1. C40 CrSi2 (space group #180): PBEsol volume 11.6 A^3/atom [experimental value: volume = 12.02 Å³/atom (diffraction)]
2. Zn5SSe3Te (space group Imm2), -1.5% biaxial strain in the (001) plane: PET-OMAD-S (machine-learned potential) volume 22.5 A^3/atom
3. Nb2TaN3 (space group #155): PBEsol volume 10.6 A^3/atom
4. K2SeBr6 (space group #225), +0.5% [110] uniaxial strain: r2SCAN volume 32.1 A^3/atom [experimental value: unstrained K2SeBr6 (Fm-3m): volume = 30.91 Å³/atom (diffraction)]
5. Ta2O5 (space group #59): PBEsol volume 13.8 A^3/atom [experimental value: Ta2O5 (Pmmm): volume = 12.73 Å³/atom (diffraction)]
6. ordered Cd0.5Zn0.5Se (space group #115): LDA volume 24.1 A^3/atom
7. α-GeTe (space group R3m), +1% uniaxial strain along [11-20]: PBEsol volume 26.3 A^3/atom [experimental value: unstrained GeTe (Fm-3m): volume = 27.16 Å³/atom (diffraction)]
8. CuAuBi2S4 (space group #6), biaxial ε∥ = -1.5%, (001) plane: MACE-MPA-0 (machine-learned potential) volume 23.2 A^3/atom
9. SnSeTe (space group #186), at 0.5 gigapascals: vdW-DF-C09 volume 28.0 A^3/atom
10. TiN (space group #194), -1% [11-20] uniaxial strain: CHGNet 0.3.0 (machine-learned potential) volume 9.8 A^3/atom [experimental value: unstrained TiN (Fm-3m): volume = 9.49 Å³/atom (diffraction)]
11. ScBN2 (space group #187): rVV10 volume 14.8 A^3/atom
12. MnFe2Al (space group R-3m), +1% biaxial strain in the (11-20) plane: LDA volume 10.8 A^3/atom